Computed values

| Formula | Space group | Case | experiment | Functional | Remark | Result |
|---|---|---|---|---|---|---|
| WRh$_3$Al$_4$ | Pmmm | - | - | DFT (LDA) | - | computed electronic band gap 0.00 eV |
| ScZrRuFe | F-43m | under biaxial strain of -2.25% in the (001) plane, other dimensions fixed | - | DFT-PBEsol | - | N(E) within ~0.2 eV of E$_F$ 0.641 states/eV per atom; average Fermi velocity 4.445 10⁵ m/s; total energy per atom referenced to zero strain 20.70 meV per atom; average in-plane stress (σ$_{xx}$ + σ$_{yy}$)/2 (tensile > 0) -10.08 GPa |
| Ga$_2$FeAsS$_3$ | Cm | fixed Ga$_2$AlAsS$_3$ cell | - | DFT-PBEsol | - | net magnetic moment μ 0.56 μB/atom |
| ordered In$_{0.5}$Al$_{0.5}$ | C2/m | - | - | DFT-HSE06 | doubtful: it relaxed to a cell whose proportions differ from the given one's by over 8% | computed electronic band gap 0.00 eV |
| In$_4$GaAs$_3$Sb$_2$ | R3m | at 3 gigapascals | - | HSE12s | - | volume per atom 28.4 Å³/atom |
| Ni$_2$PtB$_3$ | C2/m | - | - | PET-OMat-S (machine-learned potential) | - | polycrystalline shear wave velocity 2.491 km s⁻¹; elastic-constant Debye temperature T$_D$ 389.2 K |
| SrPb5Se6 | C2/m | - | - | DFT-PBEsol | doubtful | static dielectric constant 78.7 |
| Al2S3 | R-3 | - | - | PET-OMAD-S+D3(BJ) (machine-learned potential) | - | Tr(κ$_L$)/3 at 300 K 8.690 W m-1 K-1; lattice contribution to the thermal conductivity normal to the c axis at 300 K 9.350 W m-1 K-1; phonon thermal conductivity along the c-axis at 300 K 7.371 W m-1 K-1; direction-averaged lattice contribution to the thermal conductivity at 300 K with every element isotopically pure 8.719 W m-1 K-1 |
| ZnCd$_4$S$_2$Se$_3$ | R3m | (0001) in-plane biaxial strain of -2% | - | Stillinger-Weber (force field) | without LO-TO splitting | ω$_{max}$(Γ) 422 cm-1 |
| NiPdZn2As2 | P-4m2 | -0.75% uniaxial strain along [100] | - | DFT-PBEsol | - | volume per atom 15.8 Å³/atom |
| BaSi$_3$In | Fmm2 | - | - | WC | - | N(E) within ~0.4 eV of E$_F$ 0.347 states/eV per atom |
| Sc$_2$ZnGeO$_6$ | R3 | +5.4% [11-20]/[1-100] shear strain | - | DFT-r2SCAN | - | lowest ω$_{opt}$(Γ) (< 0 if imaginary) 107.8 cm-1; ⟨ε$_∞$⟩ 4.289; n$_{avg}$ (long-wavelength limit, mean over directions) 2.071 |
| LaNiGe$_2$Sn | I4mm | - | - | DFT-r2SCAN | - | N(E) within ~0.2 eV of E$_F$ 0.260 states/eV per atom |
| Ba2LuAsO6 | Fm-3m | - | - | DFT-HSE06 | - | computed electronic band gap 4.98 eV |
| TiMoPd | P4/nmm | - | - | DFT-r2SCAN | - | volume per atom 15.5 Å³/atom |
| Ti$_2$NiAu | P4mm | (100) in-plane biaxial strain of -1.2% | - | MACE-MPA-0 (machine-learned potential) | - | lowest ω$_{opt}$(Γ) (< 0 if imaginary) 114.7 cm-1 |
| LuVN$_2$ | P6$_3$/mmc | fixed LuNbN$_2$ cell | - | DFT-HSE06 | without LO-TO splitting | ω$_{max}$(Γ) 649 cm-1 |
| Zr$_4$CoPd | P4/mmm | - | - | EAM (force field) | without LO-TO splitting | ω$_{max}$(Γ) 208 cm-1 |
| BaSrO2 | Pbcm | 2 + 2 superlattice | - | PET-OMAD-S (machine-learned potential) | - | volume per atom 18.3 Å³/atom |
| LuAu$_4$ | I4/mmm | - | - | DFT-PBEsol | - | formation energy from the elements -0.47 eV/atom |
| SnS | I4/m | - | SnS (Pnma): electronic permittivity = 14 (single crystal, along c, 300 K, oscillator fit to polarised far-infrared reflectivity); SnS (orthorhombic): refractive index = 3.6 (single crystal, infrared, extrapolated to zero wavelength, excluding lattice and free-carrier parts, infrared reflection) | DFT-PBEsol | doubtful | ⟨ε$_∞$⟩ 9.789; n$_{avg}$ (long-wavelength limit, mean over directions) 3.129 |
| Ti$_4$NO | P2/m | - | - | DFT-PBEsol | - | elastic-constant Debye temperature T$_D$ 631.6 K |
| Sc$_4$S$_2$TeSeH$_4$ | C2/m | - | - | PET-OMAD-S (machine-learned potential) | without LO-TO splitting | ω$_{max}$(Γ) 1194 cm-1 |
| NaLiMgCl$_4$ | P2/m | - | - | DFT-r2SCAN | - | volume per atom 21.7 Å³/atom |